First-principles data

| Formula | Symmetry | System | expt. | Theory | Remark | Result |
|---|---|---|---|---|---|---|
| AgTlI2 | I4/mcm, no. 140 | (100) surface plane, t_film = 4.1 Å | - | GGA-PBEsol | - | surface energy per unit area 0.14 J/m² |
| SrAg2Te2 | C2/c | (001) surface, 10.1 Å film | - | r²SCAN | - | VBM depth below vacuum 4.95 eV |
| Fe4Ni5 | I4/mmm, no. 139 | (100) surface plane, t_film = 11.3 Å | - | HSE | - | net magnetic moment μ 1.84 Bohr magnetons per atom |
| Si3GeS4Se4 | P1, no. 1 | - | - | N12 | - | me* 1.17 m0 |
| Ti3Nb3GeSi2 | P-62m | - | - | vdW-DF2 | - | electronic density of states near the Fermi level (within about 0.4 eV) 0.830 states/eV per atom |
| VIr2 | I41/amd, no. 141 | - | - | r²SCAN | doubtful: it includes the strain energy of another functional's geometry | heat of formation -0.54 eV atom⁻¹ |
| Pb4Sn3S6Se | Cm, no. 8 | neutral vacancy on the Pb sublattice (site 1 of 4), 42-atom simulation cell, with respect to the elemental phases | - | GGA-PBEsol | doubtful | formation energy E_f 1.10 eV |
| Ti4Co7Ge6 | Im-3m, no. 229 | Ti-site Re, 1-in-8 replacement | - | HSE | - | electronic density of states near the Fermi level (within about 0.4 eV) 0.440 states/eV per atom |
| ordered W2.5Mo0.5Ni | P-4m2, no. 115 | - | - | HSE | - | elastic constant C33 589.1 GPa; elastic constant C44 97.56 GPa; highest phonon frequency at q = 0 for the cell used in the calculation 287.9 cm⁻¹; polycrystalline Poisson's ratio ν (Hill average) 0.303; longitudinal wave speed cL in a polycrystal 5.418 km/s; polycrystalline shear wave velocity 2.878 km/s |
| YAu | Cmcm, no. 63 | (100) surface plane, t_film = 7.4 Å | - | r2SCAN+SOC | - | surface energy per unit area 1.27 J/m² |
| Pd2In3 | P-3m1, no. 164 | In-site Ca (11-fold site), 1-in-18 replacement | - | PET-OMAD-S (machine-learned potential) | - | substitution energy -0.33 eV |
| TaNb7N5 | Amm2, no. 38 | neutral vacancy on the Nb sublattice (site 4 of 4), supercell size: 26 atoms | - | r²SCAN | - | electronic density of states near the Fermi level (within about 0.4 eV) 0.437 states/eV per atom |
| Ag4Sn2Se5 | C2/m, no. 12 | Sn-site Sb, 1-in-6 replacement | - | r²SCAN | - | electronic density of states near the Fermi level (within about 0.4 eV) 0.416 states/eV per atom |
| TiS2 | P63mc, no. 186 | sheet, 3L | - | HSE06+D3 | - | computed direct band gap 1.051 eV |
| SrAl | P63/mmc | (10-10) surface, 3.9 Å film | - | HSE | - | computed energy band gap 0.00 eV |
| AlB2-type ZrB2 | P6/mmm | S substituting for B, 1 in 16 | - | SCAN | doubtful: it includes the strain energy of another functional's geometry | substitution energy 4.06 eV |
| Cs2PtI6 | Fm-3m, no. 225 | Cs-site Ba, x_Ba = 12.5% | undoped Cs2PtI6 (Fm-3m): band gap 1.3 eV (powder, experimental gap) | r²SCAN | - | computed largest Eg near the Fermi energy 0.717 eV; computed occupied-unoccupied gap 0.000 eV |
| HfNi2As2 | P-3m1, no. 164 | - | - | LDA | - | electronic density of states near the Fermi level (within about 0.4 eV) 0.620 states/eV per atom |
| MgScS2 | R-3m, no. 166 | neutral vacancy on the Mg sublattice, 28-atom simulation cell, with respect to the elemental phases | - | r2SCAN+rVV10 | - | formation energy E_f -0.23 eV |
| CdHgSTe | I212121, no. 24 | neutral vacancy on the S sublattice, 32-atom simulation cell, with respect to the elemental phases | - | HSE | doubtful: it includes the strain energy of another functional's geometry | formation energy E_f 1.72 eV |
| CrRh | P4/mmm, no. 123 | (110) surface plane, t_film = 9.2 Å | - | r2SCAN+rVV10 | - | net magnetic moment μ 1.66 Bohr magnetons per atom |
| RaCa2As2 | P-3m1 | (11-20) surface, 12.2 Å film | - | vdW-DF-cx | - | CBM depth below vacuum 2.86 eV |
| YTi2Pd9 | P4/mmm, no. 123 | - | - | r²SCAN | - | electronic density of states near the Fermi level (within about 0.4 eV) 0.269 states/eV per atom |
| InGaAl2P4 | Pmm2, no. 25 | Ga-site Ru, 1-in-4 replacement | - | r²SCAN | - | M_tot per cell 1 μ_B; maximum local spin moment 0.432 μ_B |